[a learned potential, on slabs that it relaxed and DFT didn't] TiBi4 (P4/mcc), face: (0 0 1): weighted surface energy ⟨γ⟩ from the Wulff construction (slabs optimised with an ML potential, not with DFT) = 0.42 J/m2, relative area of the predominant {hkl} family on the equilibrium crystal shape (ECS), from MLIP-optimized slabs without DFT reoptimization = 41 %, flatness of the equilibrium crystal shape from slabs relaxed with a machine-learning potential rather than DFT = 1, Wulff shape elongation (MLIP-relaxed slabs, no DFT relaxation) = 2.02, Wulff particle sphericity Ψ (surface slabs relaxed by a machine-learning force field, not DFT) = 0.87, A({001})/A_total in the Wulff construction (slabs relaxed by MLIP only, not DFT) = 5 %
[r²SCAN] K2SnTe3 (Cmce), (110) surface: γ_surf = 0.19 J/m2
[r2SCAN+rVV10] alpha-Na2MgPb, (0001) face: electron work function = 2.31 eV
[r²SCAN] YNiO3 (Pnma): largest atom-resolved magnetic moment = 1.32 μB, energy of the lowest non-ferromagnetic order relative to the ferromagnetic state = 11 meV per magnetic atom [expt.: YNiO3 (phase not stated): ordered moment 1.4 μB (for Ni, Ni2+ site, expanded octahedra, neutron diffraction)]
[r²SCAN] Li11Sr (I41/amd): magnetic moment = 0.00 Bohr magnetons per atom
[HSE] barium calcium tungstate (Ba2CaWO6) (I4/m): calculated smallest direct gap = 4.37 eV [expt.: band gap 3.6 eV (powder, diffuse reflectance)]
[r²SCAN] ZnIn2GeN4 (I-42m), interstitial Al atom (remark: with one Ge atom pushed out of its site): volume change on inserting one Al atom = 20.7 Å^3
[r2SCAN (on a learned potential's structures, which DFT didn't relax again where its forces were small, with any size correction from that potential's own relaxations)] barium yttrium oxide (BaY2O4) (Pnma): migration energy E_m of Cu_i along the easiest route = 0.944 eV
[r2SCAN+rVV10, Reuss's bound at 300 K] GaSn2Bi (I-42d): r2SCAN Reuss-averaged bulk modulus at 300 K = 42.9 GPa
[r²SCAN] B2 ScIr (Pm-3m): current spin polarisation (positive for majority spin) = 0.00 %, minimum directional plasma frequency = 3.62 eV, largest principal plasma frequency = 3.62 eV, resistivity × mean free path (ρλ) = 29.3 10⁻¹⁶ Ω m², resistivity times electron mean free path along the axis where the product is smallest = 29.3 10⁻¹⁶ Ω m², ρλ along the worst axis = 29.3 10⁻¹⁶ Ω m²
[r2SCAN+rVV10] AgAsS (Pnma), (100) face: γ_surf = 0.43 J/m2
[r²SCAN] Sc3CuN (Imma), (001) surface (remark: perhaps lowered by a distortion): γ_surf = 1.73 J/m2
[r2SCAN+rVV10] CsPd4Bi12 (Im-3): cell volume per atom = 28.8 Å^3/atom
[HSE] Ca2V3O8 (C2/m) (remark: the magnetic order is undecided): largest atom-resolved magnetic moment = 0.79 μB, magnetisation μ_0M = 0.22 T, energy of the lowest non-ferromagnetic order relative to the ferromagnetic state = 0.0 meV per magnetic atom
[HSE] Ca2ZnTeS2 (Cmc21): calculated energy gap = 3.38 eV
[r2SCAN+rVV10] Mg2HfIn3 (Cmmm): cell volume per atom = 21.2 Å^3/atom